DFT results

We ran r²SCAN+rVV10 on Co5Ir3 (Cmm2, orthorhombic) and found that its density of states within about 0.2 eV of the Fermi level is 1.081 states/eV per atom, its spin polarisation near the Fermi level is -45.79 % and its largest spin moment on one atom is 2.021 μB.
We ran DFT (LDA) on CuO4Sn3 (P4mm, tetragonal) (+3% (001) biaxial strain, out-of-plane dimension fixed) and found that its density of states within about 0.2 eV of the Fermi level is 0.253 states/eV per atom.
When SnSi2 (P-3m1) is calculated with DFT-PBEsol, the density of states within about 0.2 eV of the Fermi level is 0.314 states/eV per atom.
We ran DFT-PBE on HfN4Ti2Zr (Cmmm, orthorhombic) (biaxially strained by +1.5% in the (001) plane) and found that its density of states within about 0.2 eV of the Fermi level is 0.453 states/eV per atom, its energy relative to the unstrained cell is 7.707 meV/atom and its mean in-plane stress, positive in tension is 7.524 GPa.
We ran DFT-PBEsol on Ni3Sb2Sn2 (Cm, monoclinic) (biaxially strained by -0.8% in the (001) plane) and found that its density of states within about 0.2 eV of the Fermi level is 0.403 states/eV per atom, its energy relative to the unstrained cell is 1.363 meV/atom and its mean in-plane stress, positive in tension is -1.498 GPa.
When 1T-PdTe2 is calculated with DFT-PBE, the density of states within about 0.2 eV of the Fermi level is 0.497 states/eV per atom.
When C3NTa2W2 (Fmm2, orthorhombic) is calculated with DFT-PBE, the density of states within about 0.2 eV of the Fermi level is 0.385 states/eV per atom.
We ran revTPSS on Pt (Fm-3m) (+1.6% biaxial strain in the (001) plane) and found that its density of states within about 0.2 eV of the Fermi level is 1.764 states/eV per atom and its mean Fermi velocity is 4.285 10⁵ m/s.
When PdCd7 (Pmm2) is calculated with DFT-PBE, the density of states within about 0.2 eV of the Fermi level is 0.281 states/eV per atom.
We ran AM05 on HfSTe (P3m1, trigonal) (under uniaxial strain of +2% in the [11-20] direction) and found that its density of states within about 0.2 eV of the Fermi level is 0.192 states/eV per atom and its mean Fermi velocity is 3.752 10⁵ m/s.
When Hf2TaNbC4 (C2/m) (+3% biaxial strain in the (001) plane, other dimensions held) is calculated with DFT-PBEsol, the density of states within about 0.2 eV of the Fermi level is 0.316 states/eV per atom, the energy relative to the unstrained cell is 43.93 meV/atom and the mean in-plane stress, positive in tension is 18.94 GPa.
We ran rev-vdW-DF2 on NbWSe4 (P-6m2) and found that its density of states within about 0.2 eV of the Fermi level is 0.474 states/eV per atom.
When 1T-NbTe2 (P-3m1, trigonal) is calculated with r²SCAN+rVV10, the density of states within about 0.2 eV of the Fermi level is 0.638 states/eV per atom and the mean Fermi velocity is 4.494 10⁵ m/s.
We ran DFT (LDA) on Pt3TeSSe4 (Cm) (at 3 GPa) and found that its density of states within about 0.2 eV of the Fermi level is 0.240 states/eV per atom.
When NiPtSi4 (R-3m, rhombohedral) (at p = 2.5 GPa) is calculated with DFT-PBE, the density of states within about 0.2 eV of the Fermi level is 0.328 states/eV per atom.
We ran PBE+D3(BJ) on AlN4P3 (Imm2, orthorhombic) and found that its density of states within about 0.2 eV of the Fermi level is 0.165 states/eV per atom.
We ran DFT (LDA) on NaCl-type SY and found that its density of states within about 0.2 eV of the Fermi level is 0.430 states/eV per atom, its mean Fermi velocity is 9.177 10⁵ m/s, its shear modulus (Hill average) is 51.45 GPa, its Young's modulus (Hill average) is 133.8 GPa, its elastic constant C11 is 278.4 GPa and its elastic constant C12 is 28.05 GPa. In experiments on it, the shear modulus is 48.88 GPa (NaCl type, polycrystal), the Young's modulus is 125.5 GPa (single crystal, isotropic average of ultrasonic single-crystal elastic constants), the C11 is 250 GPa and the C12 is 20 GPa.
When ReSSe (P-3m1) is calculated with vdW-DF-cx, the density of states within about 0.2 eV of the Fermi level is 0.656 states/eV per atom, the shear modulus (Hill average) is 30.93 GPa, the Young's modulus (Hill average) is 78.65 GPa, the elastic constant C11 is 139.7 GPa, the elastic constant C12 is 10.05 GPa and the elastic constant C13 is 39.44 GPa.
We ran DFT (LDA) on HfMoS5 (I4mm, tetragonal) and found that its density of states within about 0.2 eV of the Fermi level is 0.565 states/eV per atom.
When SSe3TaW (P3m1, trigonal) (biaxially strained by -0.75% in the (0001) plane) is calculated with revPBE, the density of states within about 0.2 eV of the Fermi level is 0.442 states/eV per atom.
We ran optB88-vdW on LaLiO6Ru2 (P4/mmm, tetragonal) and found that its density of states within about 0.2 eV of the Fermi level is 0.724 states/eV per atom, its spin polarisation near the Fermi level is 12.27 % and its largest spin moment on one atom is 0.374 μB.
When N2WZr (R-3m, rhombohedral) is calculated with SCAN, the density of states within about 0.2 eV of the Fermi level is 0.440 states/eV per atom and the mean Fermi velocity is 6.246 10⁵ m/s.
We ran DFT-PBEsol on rock-salt ZrC (Fm-3m) (at 10 GPa) and found that its density of states within about 0.2 eV of the Fermi level is 0.150 states/eV per atom, its Drude plasma energy (mean over directions) is 3.282 eV and its resistivity times mean free path, ρλ (mean over directions) is 29.75 10⁻¹⁶ Ω m².
When Pd2GeSi (Pmn21) is calculated with DFT (LDA), the density of states within about 0.2 eV of the Fermi level is 0.234 states/eV per atom.
We ran DFT-PBE on Al2Ca (P6/mmm, hexagonal) (P6/mmm starting geometry) and found that its density of states within about 0.2 eV of the Fermi level is 0.458 states/eV per atom, its mean Fermi velocity is 7.323 10⁵ m/s, its shear modulus (Hill average) is 37.68 GPa, its Young's modulus (Hill average) is 88.77 GPa, its elastic constant C11 is 131.3 GPa and its elastic constant C12 is 26.67 GPa. In the lab, Al2Ca (Fd-3m) shows a Young's modulus of 85.5 GPa (nanoindentation).
We ran PBE+D3(BJ) on Fe4STe3 (I4mm, tetragonal) (at p = 6 GPa) and found that its density of states within about 0.2 eV of the Fermi level is 0.659 states/eV per atom, its spin polarisation near the Fermi level is 6.00 % and its largest spin moment on one atom is 1.828 μB.
When NbAgSi2 (P4/nmm) (on the lattice of ZrAgSi2) is calculated with DFT-PBEsol, the density of states within about 0.2 eV of the Fermi level is 0.275 states/eV per atom.
When a two-dimensional crystal of MoReS2Te2 is calculated with DFT (r2SCAN), the density of states within about 0.2 eV of the Fermi level is 0.463 states/eV per atom.
We ran DFT (r2SCAN) on SiV2 (P63/mmc, hexagonal) and found that its density of states within about 0.2 eV of the Fermi level is 1.021 states/eV per atom.
We ran DFT-PBEsol on WP (P-6m2) (at 10 GPa) and found that its density of states within about 0.2 eV of the Fermi level is 0.354 states/eV per atom and its mean Fermi velocity is 7.254 10⁵ m/s.
We ran MS2 on Si5CGe4 (R3m) (+1% uniaxial strain along [0001]) and found that its density of states within about 0.2 eV of the Fermi level is 0.039 states/eV per atom.
We ran SCAN on B2CrZr2 (P4/mbm, tetragonal) (ISPIN = 1) and found that its density of states within about 0.2 eV of the Fermi level is 0.666 states/eV per atom.